First-principles data

Hf4FeGa (space group P4/mcc) | r²SCAN | E_f -0.22 eV/atom
MnBSi (space group P2₁/m) | RPA@r2SCAN | E_f -0.29 eV/atom
Ni₂Te (space group P6₃/mmc) | MS2 (remark: doubtful: it includes the strain energy of another functional's geometry) | E_f -0.01 eV/atom
MnFe₅In₄ (space group P4/mmm) | PBEsol | E_f 0.26 eV/atom
Co₂Pd₃Ni₃ (space group Pm) | HSE06 | E_f -0.25 eV/atom
Ge2Bi2Te5 (space group P1), P1 order with 56% unlike pairs | LDA (remark: doubtful: it includes the strain energy of another functional's geometry) | E_f -0.08 eV/atom [measured: Ge2Bi2Te5 (P-3m1): formation enthalpy -210 kJ/mol (powder, 298 K, EMF of concentration cells)]
Fe₄Cu₃Pt₂ (space group Imm2) | r²SCAN | E_f -0.08 eV/atom
Y₃Sb₂Te (space group P3̄m1) | TPSS (remark: doubtful: it includes the strain energy of another functional's geometry) | E_f -1.34 eV/atom
Nb₃VAu₂ (space group C2/m) | PET-OMAD-S (machine-learned potential) | E_f -0.08 eV/atom
Ga2Al5Sb7 (space group R3m) | r2SCAN+rVV10 (remark: doubtful: it includes the strain energy of another functional's geometry) | E_f -0.21 eV/atom
RbK₄CuAs₂ (space group R3̄m) | PET-MAD-S 1.6 (machine-learned potential) | E_f -0.47 eV/atom
As₃TeS₂ (space group P3̄m1) | HSE06+D3(BJ) (remark: doubtful: it includes the strain energy of another functional's geometry) | E_f -0.04 eV/atom
Ag₂Cr₂SnS₆ (space group C2/c) | MACE-MPA-0 (machine-learned potential) | E_f -0.46 eV/atom
Co3Ag2Cu2 (space group Cm) | PBEsol | E_f 0.29 eV/atom
In5AlP4As2 (space group P3m1) | r²SCAN | E_f -0.41 eV/atom
CdCr2Te4 (space group Fd-3m) | PBEsol | E_f -0.19 eV/atom